Calculated properties

Calculations on the N_C defect in AlC2Nb4Zn in P-6m2, #187 (1 in 8) with r2SCAN meta-GGA yield an a of 3.124 Å, a c-axis lattice parameter of 13.76 Å, a mean dopant-site bond length (CN = 6) of 2.173 Å and a ΔV/V (per-atom volumes) of -0.382 %.
Calculations on a (1 0 1)-oriented surface of MoO6TaV in P-42_1m, #113 (8.3 Å film) with HSE06 hybrid DFT yield a theoretical band gap Eg of 0.9 eV.
With optB86b-vdW, we obtain for the Pb_In defect (6-fold site) in Ba2In2O5 in Ima2, #46 (1 in 8) a theoretical widest DOS gap near the Fermi level EF of 0.649 eV and a theoretical electronic gap between occupied and empty levels of 0.000 eV. Measurements on Ba2In2O5 (Ima2) find an optical gap of 2.94 eV (at an unstated temperature, by diffuse reflectance spectroscopy, on a polycrystal).
With DFT (PBEsol), we obtain for Ni substituting for Zn in Mg5Ag2Zn in Pbam (1 in 4) a substitution energy E_sub of -0.1 eV.